- rhombohedral Pb2SSe in No. 160: AM05 theoretical band gap 0.8 eV; vs observed: PbS0.5Se0.5 (alloy, Fm-3m): band gap = 0.33 eV (300 K)